DFT results

With TM, we obtain for tetragonal Cd1 Sn3 Te4 (P4/mmm) a DOS within ~0.2 eV of EF of 0.179 states/eV per atom.
With DFT-PBEsol, we obtain for orthorhombic Hf1 Pd1 (Cmcm) a DOS within ~0.2 eV of EF of 0.675 states/eV per atom, a mean Fermi speed of 2.902 10⁵ m/s, a Drude ħω_p (rms average over x, y and z) of 3.446 eV and a mean ρ0 × λ over crystal directions of 16.58 10⁻¹⁶ Ω m².
With r2SCAN+rVV10, we obtain for BaCoCuP2 (I-4m2) a DOS within ~0.2 eV of EF of 0.737 states/eV per atom.
With DFT-HSE06, we obtain for monoclinic ordered SrCd2Al0.5In0.5Si (C2) (external pressure of 1 GPa) a DOS within ~0.2 eV of EF of 0.189 states/eV per atom.
Experimentally, unstrained Fe3Pt (Pm-3m) has an ordered moment of 2.7 μB (for Fe). With TM, we obtain for L12 Fe3Pt (Pm-3m) (+2.4% (110) biaxial strain, out-of-plane dimension fixed) a DOS within ~0.2 eV of EF of 1.020 states/eV per atom, a mean Fermi speed of 3.110 10⁵ m/s, a spin polarisation near the Fermi level of -69.41 %, a max. atomic spin moment ms of 2.827 Bohr magnetons, a strain energy Es of 16.49 meV per atom and an avg. in-plane stress (+ = tension) of 8.328 GPa.
Calculations on rhombohedral As1 La2 Te1 (R-3m) with MS-B86bl yield a DOS within ~0.2 eV of EF of 0.433 states/eV per atom and a mean Fermi speed of 5.460 10⁵ m/s.
Calculations on tetragonal Cu8 Ni1 (I4/mmm) with DFT-r2SCAN yield a DOS within ~0.2 eV of EF of 0.327 states/eV per atom.
With MS0, we obtain for orthorhombic La2 Mg1 Sr1 (Pmm2) a DOS within ~0.2 eV of EF of 1.083 states/eV per atom and a mean Fermi speed of 2.817 10⁵ m/s.